DFT results

According to DFT (PBE), rhombohedral Ag₂TaNbO₆ in R3 (+3.6% biaxial strain in (0001), no Poisson relaxation) (remark: doubtful) has a directionally averaged hole effective mass (harmonic mean) of 2.322 m_e.

According to PBE+U, orthorhombic La₄CuFeO₈ in Cmmm has a formation enthalpy of -2.99 eV per atom.

At the GW (G0W0 from PBE) level, wurtzite AlAs in P63mc (+3% biaxial strain in the (0001) plane) shows a theoretical E_gap of 1.76 eV. In experiments on unstrained AlAs (phase not stated), the band gap is 2.2 eV (at 0 or 4 K).

According to r2SCAN meta-GGA, cubic Ba₄As₃ in I4̄3d has a formation enthalpy of -1.31 eV per atom.

According to PET-MAD-S 1.6 (machine-learned potential), tetragonal germanium in P4₃2₁2 has a V/N of 20.8 Å³/atom. As measured, it has a volume of 20.45 Å³/atom (diffraction).

At the PET-OMat-S (machine-learned potential) level, CsNaLi2Cl6 in P4/mmm (at 4.5 GPa) shows a V/N of 21.2 Å³/atom.

According to PBE+D3(BJ), trigonal TiMoS₃Se in P3m1 has a unit-cell parameter a of 3.248 Å, a unit-cell edge length c of 12.07 Å, a density ρ of 4.802 g/cm3 and an average distance from each atom to its closest neighbor of 2.428 Å.

At the SevenNet-0+D3(BJ) (machine-learned potential) level, rhombohedral lithium bismuthate in R3̄ shows a lowest ω_opt(Γ) (< 0 if imaginary) of 86.72 cm^-1.

According to DFT (PBE), Sn5S4Se in Immm has a V/N of 25.6 Å³/atom.

At the r2SCAN+D3(BJ) level, TiPt3SSe7 in Pm (+0.8% uniaxial strain along [010]) shows a unit-cell parameter a of 6.234 Å, a unit cell dimension b of 3.681 Å, a unit-cell edge length c of 11.20 Å, a density ρ of 7.869 g/cm3, an average distance from each atom to its closest neighbor of 2.468 Å and a minimum distance from Ti to its nearest neighbors of 2.322 Å.

According to r2SCAN meta-GGA, orthorhombic manganese silicon nitride in Pna2₁ (-0.5% equibiaxial strain in (010)) has a maximum first-shell bond length around nitrogen of 1.747 Å and an out-of-plane strain normal to (010) of 0.435 %.

At the vdW-DF-cx level, orthorhombic Ga₃AlB₂N₆ in Amm2 shows a theoretical E_gap of 2.18 eV.

According to SevenNet-0 (machine-learned potential), tetragonal InSr₂NbO₆ in P4/mmm has a formation enthalpy of -2.52 eV per atom.

According to revPBE+D3(BJ), rhombohedral magnesium tin nitride in R3m (+3% strain applied along the [0001] axis) has a lowest ω_opt(Γ) (< 0 if imaginary) of 114.3 cm^-1.

According to DFT (PBE), BiTaO4 in I41/a has a V/N of 13.8 Å³/atom. Experiment gives BiTaO4 (Pnna) a volume of 13.72 Å³/atom (diffraction).

According to GFN1-xTB (tight binding), c-boron phosphide (+2.25% biaxial strain in (001), no Poisson relaxation) has an energy difference ΔE with respect to the unstrained lattice of 14.28 meV/atom and a mean in-plane stress σ∥ (positive = tensile) of 8.090 GPa.

According to DFT-LDA, monoclinic Ga₂AlP₃ in Cm (ordered Cm structure with 44% unlike-atom pairs) has a V/N of 19.8 Å³/atom.

According to rigid-ion Morse (force field), cubic SZO (+1% equibiaxial strain in (111)) has an energy difference ΔE with respect to the unstrained lattice of 2.501 meV/atom and a mean in-plane stress σ∥ (positive = tensile) of 2.766 GPa.

According to DFT (PBEsol), rhombohedral CsLuF₄ in R3̄m has a formation enthalpy of -3.71 eV per atom.

At the rVV10 level, tetragonal CuSnO₂ in P4mm shows a V/N of 16.2 Å³/atom.

According to DFT (PBE), monoclinic Sc₂Nb₂AuCu in Cm (remark: doubtful: it includes the strain energy of another functional's geometry) has a formation enthalpy of -0.14 eV per atom.

According to DFT (PBE), Pd4GeSi in Pmmn has a unit-cell parameter a of 4.375 Å, a unit cell dimension b of 5.670 Å, a unit-cell edge length c of 7.210 Å, a density ρ of 9.776 g/cm3 and an average distance from each atom to its closest neighbor of 2.500 Å.

According to DFT (PBEsol), tetragonal BeZnTe₂ in P4̄m2 has a density ρ of 5.503 g/cm3, an average distance from each atom to its closest neighbor of 2.494 Å, a unit-cell parameter a of 4.116 Å, a unit-cell edge length c of 5.870 Å and a mean distance d_avg of the 4 nearest atoms from the Be site of 2.459 Å.

At the DFT (PBEsol) level, Zr3N4 in I-43d shows a formation enthalpy of -1.46 eV per atom.